Computed values

crystal & space group & system & lab value & functional & theoretical VBM–CBM gap [eV] \\
\hline
Co2GeZn & P4/mmm & (110) facet, 10.0 Å thick & - & HSE06 & 0.00 \\
CuLaS3Sr & Cmcm & - & CuLaS3Sr (alloy, Pnma): band gap 1.86 eV (diffuse reflectance) & GW (G₀W₀@r²SCAN) & 2.19 \\
Sr2CaAg6 & - & (10-10) film, about 7 Å thick ({11-20} on the underlying hexagonal axes), with Cd for the outermost Ag & - & r²SCAN & 0.00 \\
Au2S4SnSr & I222 & - & - & r²SCAN-L & 1.25 \\
rhombohedral As2Te3 & - & freestanding sheet, N = 2 layers & bulk As2Te3 (C2/m): band gap 1.0 eV (298 K) & HISS+SOC & 0.69 \\
CuGaSe3Zr & Cmcm & (110) facet, 10.8 Å thick & - & HSE12s & 1.36 \\
BaO6OsPb & C2 & - & - & HSE06 & 0.95 \\
N4ScZr4 & I4/m & (001) facet, 9.1 Å thick & - & HSE06 & 0.00 \\
VMo4 & C2/m & - & - & HSE03 & 0.00 \\
CrB-type ScSi & - & (100) facet, 5.9 Å thick & bulk ScSi (Cmcm): band gap 0 eV (metallic, no gap) & HSE06 & 0.00 \\
Al3V2 & P4132 & (001) facet, 8.3 Å thick & - & HSE06 & 0.00 \\
CsHKP & P3m1 & - & - & r²SCANh & 1.73 \\
CuScSe2SnTe & Cmcm & (110) facet, 11.3 Å thick & - & HSE06 & 1.34 \\
IrSb2 & P21/c & (010) facet, 9.8 Å thick & bulk IrSb2 (P21/c): band gap 0.98 eV (polycrystal, from high-temperature transport measurements) & PBEsol & 0.00 \\
Rb8SeSTe2 & P2/m & - & - & AM05 & 1.87 \\
CuFe2Zr2 & C2/c & - & - & HSE06 & 0.00 \\